Simulation summary

Ba2SrRuO6 (I4/m) by DFT (r2SCAN) => volume per atom 16 Å^3/atom
Cu2NiSn (P4/nmm) by DFT (PBEsol) => volume per atom 13 Å^3/atom; vs expt.: Cu2NiSn (Fm-3m): volume 13.26 Å³/atom (diffraction)
PtS2F2 (C2/m), at 3 GPa by optB88-vdW => volume per atom 17 Å^3/atom
GdPdSn2 (P4/nmm) by DFT (PBEsol) => volume per atom 23 Å^3/atom
V2CoMg (F-43m) by DFT (PBEsol) => volume per atom 13 Å^3/atom
cadmium metatantalate (P4_2/mnm) by BEEF-vdW => volume per atom 13 Å^3/atom
VMnCo4Ga2 (R-3m), biaxial ε_∥ = +3%, (0001) plane by PET-OMat-S (machine-learned potential) => volume per atom 12 Å^3/atom
Ba2WO5 (Pnma) by PET-MAD-S 1.6+D3(BJ) (machine-learned potential) => volume per atom 15 Å^3/atom
Ti4VIn3 (I4/mmm), +2% uniaxial strain parallel to [100] by SG4 => volume per atom 18 Å^3/atom
TiSi2-type RuAl2 by vdW-DF2 => volume per atom 15 Å^3/atom
FeCuSi (Cmcm), at 8 GPa by DFT (PBEsol) => volume per atom 11 Å^3/atom
Ba2Cu2BiSb (P-4m2) by SevenNet-0 (machine-learned potential) => volume per atom 31 Å^3/atom
CsIrS2 (R3m) by hybrid DFT (HSE06) => volume per atom 22 Å^3/atom
ScAu6Zn (C2/m), C2/m order by DFT (PBEsol) => volume per atom 17 Å^3/atom
Hf3ZrO8 (R-3m), at 15 GPa by PET-OMat-S+D3(BJ) (machine-learned potential) => volume per atom 10 Å^3/atom
Ni3Sn2Sb (Cmcm) by DFT (r2SCAN) => volume per atom 17 Å^3/atom
CaV2O6 (C2/m), -1.5% uniaxial strain along [010] by DFT (r2SCAN) => volume per atom 14 Å^3/atom
ordered Ba2.5Sr0.5LaIn4 (I4/mmm) by DFT (PBEsol) => volume per atom 34 Å^3/atom
In3GaBAs5 (R3m) by PET-OMat-S (machine-learned potential) => volume per atom 25 Å^3/atom
ordered ZnSe0.25S0.25Te0.5 (Aem2) by DFT (r2SCAN) => volume per atom 25 Å^3/atom
cupric hexafluorosilicate (P-31c) by DFT (r2SCAN) => volume per atom 10 Å^3/atom
W2CoAl3 (R-3m), biaxial ε_∥ = -1.5%, (0001) plane by PET-OMAD-S (machine-learned potential) => volume per atom 13 Å^3/atom
HgPbZn2Te4 (C2/m) by SG4 => volume per atom 26 Å^3/atom
MnAlB (Cmmm) by MACE-MPA-0 (machine-learned potential) => volume per atom 11 Å^3/atom